Calculated properties

VZrTe4, Br substitutional on Te (Br_{Te}) (next to 1 V and 2 Zr) in a sheet, 1 in 24
functional: r2SCAN
remark: doubtful
net spin moment of the cell: 9.445 μB

cubic In7Ir3 in Im-3m, neutral In self-interstitial (In_{i}), 40-atom cell
functional: HSE06
largest spin moment on one atom: 0.056 μB

tetragonal AlNaI4 in I-4
functional: PBEsol+D3(BJ)
calculated band gap: 3.7 eV

Cu3Al in P3m1, Ga substituting for Al (site 1 of 2), 25% Ga
functional: r2SCAN-L
remark: doubtful: the k-mesh, or the interpolation on it, may be too coarse
density of states within about 0.4 eV of the Fermi level: 0.297 states/eV per atom

tetragonal PbSiGe6 in I-4
functional: LDA
density of states within about 0.4 eV of the Fermi level: 0.073 states/eV per atom

orthorhombic Ga4CoBa in Pmma, neutral vacant Ga site (Va_{Ga}) (7-fold site), 24-atom cell
functional: HSE06
density of states within about 0.4 eV of the Fermi level: 0.399 states/eV per atom

triclinic NbTa3Ti4C8 in P-1, S substitutional on C (S_{C}) (site 4 of 4), 1 in 16
functional: SOGGA11
remark: doubtful: it includes the strain energy of another functional's geometry
substitution energy: 0.9 eV

wurtzite CdTe in P6_3mc, neutral Te antisite on the Cd site (Te_{Cd}), 36-atom cell
functional: r2SCAN
calculated widest gap near the Fermi level: 0.884 eV
calculated gap between filled and empty levels: 0.884 eV
experiment: CdTe (P63mc): band gap = 1.47 eV (film, UV-Vis absorption)

trigonal AlV8Nb3 in P3m1, W substitutional on vanadium (W_{V}) (site 2 of 4), 1 in 24
functional: HSE06
density of states within about 0.4 eV of the Fermi level: 0.787 states/eV per atom

rhombohedral CsClF2 in R-3m, S substitutional on Cl (S_{Cl}), 1 in 8
functional: r2SCAN
lattice constant a: 5.023 Å
lattice constant c: 16.25 Å
mean distance from the doped site to its 2 nearest neighbours: 1.836 Å
change in volume per atom: -0.423 %

VGe2 in P6222, (11-20) surface, 8.7 Å film
functional: HSE06
calculated band gap: 0.0 eV

rhombohedral Zn2Cd2Se3Te (11-20) surface in R3m, 8.4 Å film
functional: PBEsol
surface energy: 0.3 J/m²